Computed values

V4O7 (P-1)
functional: HSE06
computed band-gap energy: 2.13 eV
observed: band gap = 0.15 eV

Na3BO3 (sodium orthoborate) (P63/m)
functional: HSE06
mean atomic volume: 12.2 A^3/atom
observed: Na3BO3 (P21/c): volume = 12.18 Å³/atom (diffraction)

CaYCu4Be3Al3 (C2)
functional: r2SCAN
mean atomic volume: 14.7 A^3/atom

NaZr8TaC8Sb2 (R-3m)
functional: r2SCAN
bulk modulus K: 156 GPa

Be4ThN4 (I4/m)
functional: r2SCAN
E_f: -1.25 eV atom⁻¹

Li4Zn3S5 (R3m), (11-26)-oriented surface
functional: r2SCAN
γ_surf: 0.64 J m⁻²

NiHf11O24 (P1)
functional: r2SCAN
G-modulus: 98 GPa
E-modulus: 256 GPa

WIr2 (Cmcm)
functional: r2SCAN
lowest plasma frequency ω_p along any direction: 3.91 eV
largest principal plasma frequency: 7.07 eV
product of bulk resistivity and electron mean free path: 9.1 10⁻¹⁶ Ω m²
resistivity times electron mean free path along the axis where the product is smallest: 5.9 10⁻¹⁶ Ω m²
highest ρλ among the transport axes: 18.3 10⁻¹⁶ Ω m²
√⟨v_F²⟩: 5.42 10⁵ m/s

KLiC2 (Pmmn)
functional: r2SCAN
net magnetization: 0.00 μB per atom

NbMo3O11 (P21/c)
functional: r²SCAN+rVV10
mean atomic volume: 14.7 A^3/atom

TaNb2N3 (P-6m2), temperature: 300, doping: 20
functional: r²SCAN with spin-orbit coupling
electron conductivity effective mass m*_c (n = 10²⁰ cm⁻³, T = 300 K): 0.55 m_e
inertial (conductivity) effective mass at room temperature with 10²⁰ holes/cm³: 0.39 m_e

Mn3Os2Si (Immm)
functional: r2SCAN
net magnetization: 0.01 μB per atom

Ca2Mo3O8 (R3m)
functional: HSE06
net magnetization: 0.00 μB per atom

Ta3Ni7Te2 (P-4m2)
functional: r2SCAN
G-modulus: 33 GPa
E-modulus: 80 GPa

rock-salt manganese mononitride, (100)-oriented surface
functional: r2SCAN
remark: on (100), O next to Mn, H to N
final-state energy for H2O dissociation onto adjacent sites (r2SCAN): -0.01 eV

As4O8 (C2/c)
functional: derived from HSE06, and from the study of self-trapping (r²SCAN+rVV10, with the carrier's self-interaction removed), with any spin-orbit correction
computed energy gap, corrected for any spin-orbit coupling, minus the depth of the self-trapped hole (STH) state measured from the VBM: 2.62 eV